DFT-r2SCAN gives the (001) surface of YVGe in P4/nmm (7.6 Å film) (remark: doubtful) a magnetic moment per atom of 0.02 μ_B/atom.

In the lab, VPt3 (Pm-3m) shows a saturation moment per atom of 0.025 μB (4.2 K, high-field magnetization to 150 kOe). DFT-HSE06 gives VPt3 in Pm-3m a magnetic moment per atom of 0.43 μ_B/atom.

DFT (LDA) predicts that a 2D sheet of VSnPtSe6 in No. 8 (thickness 1 layer) has a magnetic moment per atom of 0.11 μ_B/atom.

DFT-r2SCAN predicts that the (101) surface of Ti4Fe5Ga in P4/mmm (11.4 Å film) (remark: doubtful) has a magnetic moment per atom of 0.29 μ_B/atom.

DFT-HSE06 gives FePd3Ni2 in P2/m (remark: doubtful: it relaxed to a cell whose proportions differ from the given one's by over 8%) a magnetic moment per atom of 1.04 μ_B/atom.

HISS predicts that the (11-20) surface of BaOsF6 in R-3 (3.7 Å film) has a magnetic moment per atom of 0.25 μ_B/atom.

WC gives VO2 (110) in No. 63 (d_slab = 14.0 Å) a magnetic moment per atom of 0.33 μ_B/atom.

DFT-PBEsol predicts that MnPd3PtZn3 in No. 47 has a magnetic moment per atom of 0.56 μ_B/atom.

DFT-HSE06 predicts that HNiOCl in R3m has a magnetic moment per atom of 0.50 μ_B/atom.

DFT (LDA) gives YMn6Ge6 (10-11) in No. 191 (d_slab = 11.6 Å) a magnetic moment per atom of 1.14 μ_B/atom.

DFT-HSE06 gives Gd2Au2Sn in No. 127 a magnetic moment per atom of 2.90 μ_B/atom.

SOGGA predicts that MgNi5 (100) in No. 65 (d_slab = 10.7 Å) has a magnetic moment per atom of 0.39 μ_B/atom.

AM05 predicts that BaSrTiRuO6 in No. 216 has a magnetic moment per atom of 0.19 μ_B/atom.

mTASK predicts that CoPt3 (110) in No. 123 (d_slab = 7.7 Å) (remark: doubtful) has a magnetic moment per atom of 0.75 μ_B/atom.

PBEsol+SOC predicts that a slab cut parallel to the (100) plane of BaYb2NiO5 (slab thickness of about 7 Å) (remark: 4f moments left out) has a magnetic moment per atom of 0.08 μ_B/atom.

DFT-HSE06 predicts that the (100) surface of TaCo2Ni in I-4m2 (3.6 Å film) has a magnetic moment per atom of 0.75 μ_B/atom.